Calculations on trigonal Sn2Ge7Si3 in P3m1 with HSE yield a computed bandgap energy of 0.00 eV.
With GGA-PBE, we obtain for tetragonal YCu4Al8 in I4/mmm a computed bandgap energy of 0.00 eV.
Calculations on rhombohedral CdZn3S3Se in R3m (-1.5% uniaxial deformation along [0001]) with HSE06@PBE yield a computed bandgap energy of 2.52 eV.
With HSE06@PBE, we obtain for Zn2InAlO5 in P63/mmc (+2% biaxial strain in the (0001) plane, other dimensions held) a computed bandgap energy of 3.21 eV.
Calculations on monoclinic Hf3Ge3N8 in C2 with AM05 yield a computed bandgap energy of 1.78 eV.
Calculations on monoclinic Pb3As2O8 in C2 with GGA-PBE yield a computed bandgap energy of 3.44 eV.
With HSE06@PBE, we obtain for trigonal Zr2Sn2S7Se in P3m1 a computed bandgap energy of 1.28 eV.
Calculations on monoclinic MgPb4Se3Te2 in Cm (sheared by +2.25% between the [100] and [010] axes) with HSE06@PBE yield a computed bandgap energy of 1.15 eV.
Calculations on cubic Hf4CN3 in Pm-3m (biaxially strained by -1% in the (001) plane) with r2SCAN+rVV10 yield a computed bandgap energy of 0.00 eV.
Experimentally, HGaO2 (α, Pnma) has an optical gap of 5.27 eV (direct allowed transition, sol-gel dip-coated film on quartz, UV-VIS absorption). Calculations on beta-HGaO2 in Pmn21 with r²SCAN yield a computed bandgap energy of 4.06 eV.
Measurements on unstrained Se (hexagonal, P3121) find a band gap of 1.74 eV (300 K, direct). Calculations on trigonal elemental selenium (+1% uniaxial deformation along [11-20]) with GLLB-SC yield a computed bandgap energy of 1.54 eV.
When CsLiMoO4 (F-43m) is measured, the optical gap is 4.2 eV (single crystal, optical absorption edge). Calculations on monoclinic CsLiMoO4 (caesium lithium molybdate) in Cm with r²SCAN yield a computed bandgap energy of 4.38 eV.
With GGA-PBEsol, we obtain for tetragonal CdZn2O3 in I-4m2 (remark: doubtful: the gap is so narrow that the bands may be crossed or inverted) a computed bandgap energy of 0.05 eV.
With optB86b-vdW, we obtain for Si2CGe in Cm a computed bandgap energy of 0.00 eV.
Calculations on Pt3Fe in Cmmm (+4.5% biaxial strain in the (001) plane) with GGA-PBEsol yield a computed bandgap energy of 0.00 eV.
In experiments on HfSe2 (P-3m1), the band gap is 1.1 eV. Calculations on 1T-HfSe2 in P-3m1 with GW (G0W0@PBE) yield a computed bandgap energy of 0.93 eV.
With HSE06@PBE, we obtain for HfZr2GeO8 in Cm a computed bandgap energy of 5.10 eV.
As measured, YIr2 (Fd-3m) has a band gap of 0 eV (a metal, no gap). With PBE+rVV10L, we obtain for C15 YIr2 in Fd-3m a computed bandgap energy of 0.00 eV.
Measurements on BiTeCl (P63mc) find a band gap of 0.7 eV (polar hexagonal layered, optical spectroscopy). Calculations on hexagonal BiTeCl (bismuth tellurium chloride) in P63mc with PW91 yield a computed bandgap energy of 1.16 eV.
With GGA-PBE, we obtain for rhombohedral Zr2Co2PSb in R3m (at 1.5 GPa) a computed bandgap energy of 1.04 eV.
Calculations on an ultrathin sheet of ZnSnCl6 with HSE06@PBE yield a computed bandgap energy of 4.54 eV.
In experiments on SnS1.25Se0.75 (alloy, P-3m1), the optical gap is 1.71 eV (300 K, piezoreflectance). Calculations on Sn4S5Se3 in Cm (Cm order with 46% unlike pairs) with PBE+D3 yield a computed bandgap energy of 0.77 eV.
Experimentally, Na3Sb (α, P63/mmc) at ambient pressure has a band gap of 1.1 eV. With PBE+D3(BJ), we obtain for hexagonal Na3Sb in P63/mmc (at 4 GPa) a computed bandgap energy of 1.01 eV.
With HSE06@PBE, we obtain for orthorhombic Sr2PdO3 in Immm (+1% uniaxial deformation along [001]) a computed bandgap energy of 1.89 eV.
Experimentally, BiSbSe2Te (phase not stated) has a band gap of 0.3 eV (single crystal, approximate, bulk gap of topological insulator). Calculations on rhombohedral BiSbSe2Te in R3m with GW (G0W0@PBE) yield a computed bandgap energy of 0.57 eV.
Experimentally, ZrO2 (phase not stated) has a band gap of 5.8 eV (gate oxide). Calculations on anatase-type zirconium(IV) oxide (biaxially strained by +3% in the (001) plane) with HSE06@PBE yield a computed bandgap energy of 5.53 eV.
Calculations on TaWMoN3 in P3m1 (+2% biaxial strain in the (0001) plane) with GGA-PBEsol yield a computed bandgap energy of 0.00 eV.
Calculations on trigonal GeC (germanium carbide) in P3m1 (biaxially strained by -4.5% in the (0001) plane) with HSE06@PBE yield a computed bandgap energy of 2.40 eV.
Calculations on an ultrathin sheet of CoCl2 (cobaltous chloride) (under an in-plane biaxial strain of +1.2%) with HSE yield a computed bandgap energy of 4.18 eV.
With LDA, we obtain for trigonal NaAu2Cu2P4 in P-3m1 a computed bandgap energy of 0.00 eV.
Experimentally, SiC (4H polytype, P63mc) has a band gap of 3.26 eV. Calculations on trigonal SiC (carborundum) in P3m1 with HSE yield a computed bandgap energy of 2.66 eV.
With RPBE, we obtain for tetragonal Ba2ZrTe4 in I4/mmm a computed bandgap energy of 0.00 eV.